[PBEsol] TiCo7 (P-6m2, hexagonal) (remark: doubtful): total magnetic moment per atom = 1.03 μB/atom
[HSE06] VCrIr6 (P4/mmm, tetragonal): E_form = -0.38 eV/atom
[rMS-RPBEl] Fe2Ru9Zn (P4/mmm, tetragonal) (remark: doubtful: it includes the strain energy of another functional's geometry): E_form = 0.20 eV/atom
[r²SCAN] TiCo6Ge6 (P6/mmm, hexagonal), -0.75% uniaxial deformation along [0001]: mean atomic volume = 12.6 Å³/atom
[MACE-MPA-0 (machine-learned potential)] Pt5Cu3 (P4/mmm, tetragonal): elastic constant C44 = 89.85 GPa, ν_VRH = 0.342, polycrystalline longitudinal sound velocity = 4.148 km/s, transverse elastic wave velocity in the polycrystal = 2.031 km/s, θ_D from elastic constants = 279.8 K
[vdW-DF2] Sr2Au2Bi (Immm, orthorhombic) (remark: doubtful: it includes the strain energy of another functional's geometry): energy relative to the Cmmm phase = 39.62 meV/atom
[r²SCAN] Ru2Al3 (I4/mmm, tetragonal), +0.75% uniaxial deformation along [100] (remark: doubtful: the average over energy may be far from the value at the Fermi level itself, and can even change the other way): electronic density of states near the Fermi level (within about 0.2 eV) = 0.229 states/eV per atom
[PBEsol] HfFe4Cu (F-43m, cubic): calculated E_gap = 0.00 eV
[r2SCAN+rVV10] CS2 (P63/mmc): mean atomic volume = 13.8 Å³/atom
[PBEsol] chalcopyrite MgSiP2, -4.5% strain along [110], no Poisson relaxation: calculated minimum vertical band gap = 1.082 eV [expt.: unstrained MgSiP2 (I-42d): band gap = 2.2 eV]
[r2SCAN-L] K2AcBiSe4 (P2/m, monoclinic): hole conductivity effective mass (directional harmonic mean) = 1.030 m₀
[PBEsol+DMFT] FeIn2S4 (I-4, tetragonal), biaxial ε_∥ = -1.5%, (110) plane: largest local d moment surviving at long times in the paramagnet = 3.408 μ_B, largest instantaneous d-shell magnetic moment = 3.475 μ_B
[r²SCAN] Ag3Au5Al6 (Amm2, orthorhombic), at 2.5 GPa (remark: doubtful): electronic density of states near the Fermi level (within about 0.4 eV) = 0.190 states/eV per atom
[r²SCAN] VPdPt (Pmmm): mean atomic volume = 14.2 Å³/atom
[r²SCAN] CdH2 (P42/mnm, tetragonal) (remark: doubtful): average nearest-neighbour interatomic distance = 1.977 Å
[MACE-MPA-0 (machine-learned potential)] TaCrIr6 (P4/mmm, tetragonal): lowest zone-centre optic mode frequency (negative when imaginary) = 107.7 cm⁻¹
[HSE06] NaNbO3 (Pm-3m), at 8 GPa: calculated E_gap = 3.11 eV [expt.: NaNbO3 (cubic, Pm-3m) at ambient pressure: optical gap = 3.29 eV (powder, polymerised gel synthesis, UV-visible absorption)]
[PBEsol] HgPbF6 (R-3): E_form = -1.72 eV/atom
[HSE06] LaCrS3 (R-3, rhombohedral): total magnetic moment per atom = 0.00 μB/atom
[r²SCAN] FeIr4In3 (P4/mmm, tetragonal), cell parameters taken from FeIr4Al3: elastic constant C44 = 211.2 GPa, largest atomic spin magnetic moment = 3.301 μ_B
[SevenNet-0 (machine-learned potential)] NaCuZrSe3 (Cmcm): lowest zone-centre optic mode frequency (negative when imaginary) = 37.56 cm⁻¹
[PBEsol] Sc4ZnAuAg6 (I4mm, tetragonal): mean atomic volume = 17.8 Å³/atom
[HSE06] TaGe2 (P4/nmm, tetragonal): E_form = -0.19 eV/atom
[rVV10] C3H5N5 (P21/c, monoclinic), at 4 GPa: calculated E_gap = 3.11 eV
[SOGGA11] UMo6S8 (R-3), +3% biaxial strain in the (10-10) plane, other dimensions held: total magnetic moment per atom = 0.13 μB/atom
[r²SCAN] Fe2Ni12GaGe (I4/mmm): total magnetic moment per atom = 0.78 μB/atom
[HISS+SOC] GaBNAs (Cmm2, orthorhombic): calculated E_gap = 1.16 eV
[r²SCAN] MgTaCu4 (F-43m, cubic), biaxial ε_∥ = -0.75%, (001) plane: calculated E_gap = 0.00 eV
[HISS] LaAlC (Cmcm, orthorhombic): calculated E_gap = 0.00 eV
[rev-vdW-DF2] PtSi2O4 (P21/c, monoclinic), -1% uniaxial deformation along [100]: conduction-band effective mass = 0.67 m₀
[HISS+SOC] SnAu2SbBi2 (Cm), at 4 GPa (remark: doubtful: the k-mesh, or the interpolation on it, may be too coarse): electronic density of states near the Fermi level (within about 0.2 eV) = 0.329 states/eV per atom
[r2SCAN+D3(BJ)-ATM] C4H20Cl6Ir2O6 (P-1, triclinic), biaxial ε_∥ = -0.8%, (001) plane: calculated E_gap = 2.46 eV